When LaYO3 (lanthanum yttriate) in Cm, #8 (+2% biaxial strain in the (001) plane) is calculated with LDA (remark: doubtful: the differences between the cells may be largely numerical noise or rounding), the mean electron effective mass is 1.09 m_e.
We ran AM05 on TaCrC2 in R-3m, #166 (on the lattice of TaWC2) and found that its density of states at the Fermi level is 0.489 states/eV per atom, its mean Fermi velocity is 4.296 10⁵ m/s, its spin polarisation near the Fermi level is 31.91 % and its largest spin moment on one atom is 1.958 μB.
When V4Zn5 in I4/mmm, #139 (-1.6% biaxial strain in the (001) plane) is calculated with MACE-MPA-0 (machine-learned potential), the energy relative to the unstrained cell is 2.193 meV/atom and the mean in-plane stress, positive in tension is -1.547 GPa.
We ran r²SCAN on corundum-type V2O3 in R-3c (+2% uniaxial strain along [1-100]) and found that its density of states within about 0.2 eV of the Fermi level is 0.517 states/eV per atom and its largest spin moment on one atom is 1.332 μB. In the lab, unstrained V2O3 (R-3c) shows an ordered moment of 1.2 μB (for V).
We ran revTPSS on PtGeSb2TeSe4 in Cm, #8 and found that its density of states within about 0.2 eV of the Fermi level is 0.443 states/eV per atom.
We ran GGA-PBEsol on Ce3TiO8 in C2/m, #12 (remark: doubtful) and found that its hole mass (harmonic mean over directions) is 2.394 m_e.
When YZn5 in P6/mmm, #191 is calculated with MACE-MPA-0 (machine-learned potential), the volume is 17.0 Å³/atom. Measurements on it find a volume of 17.00 Å³/atom (diffraction).
We ran GGA-PBEsol on Ga4Al2P5Sb in Pm, #6 (on the lattice of Ga4Al2As5Sb) (remark: doubtful: the gap is so narrow that the bands may be crossed or inverted) and found that its calculated band gap is 0.12 eV.
We ran GGA-PBE on a sheet of SnSSe (+3% biaxial strain in its plane) and found that its hole mass (harmonic mean over directions) is 0.600 m_e, its energy relative to the unstrained cell is 16.75 meV/atom and its mean in-plane stress, positive in tension is 2.047 N/m.
When MgCdZn2O4 in Cm, #8 is calculated with MACE-MPA-0 (machine-learned potential) (remark: without LO-TO splitting), the highest zone-center phonon frequency is 522 cm-1.
When Ca6TiO8 in Fm-3m, #225 is calculated with GGA-PBEsol, the volume is 13.8 Å³/atom.
When AuLi3 in Fm-3m, #225 is calculated with GGA-PBE, the density of states within about 0.2 eV of the Fermi level is 0.330 states/eV per atom and the mean Fermi velocity is 7.230 10⁵ m/s.
We ran GGA-PBEsol on Na3Bi2 in C2/c, #15 (-1.2% uniaxial strain along [100]) and found that its lattice constant a is 8.389 Å, its lattice constant b is 8.872 Å, its lattice constant c is 8.204 Å, its density is 5.444 g/cm³, its mean distance to the nearest neighbour is 3.177 Å and its shortest distance from Na to its first shell of neighbours is 3.242 Å.
When TiNi in P4/nmm (+2% biaxial strain in the (001) plane) is calculated with PET-OMAD-S (machine-learned potential), the volume is 13.4 Å³/atom. As measured, unstrained TiNi (P21/m) has a volume of 13.70 Å³/atom (diffraction).
When InAlO3 in Imma, #74 (-2% biaxial strain in the (010) plane) is calculated with CHGNet 0.3.0+D3(BJ) (machine-learned potential), the volume is 9.9 Å³/atom.
We ran GLLB-SC on lithium calcium aluminium fluoride (LiCAF) (-0.75% biaxial strain in the (0001) plane) and found that its calculated band gap is 13.85 eV. In experiments on unstrained LiCaAlF6 (P-31c), the optical gap is 10.7 eV (optical absorption edge).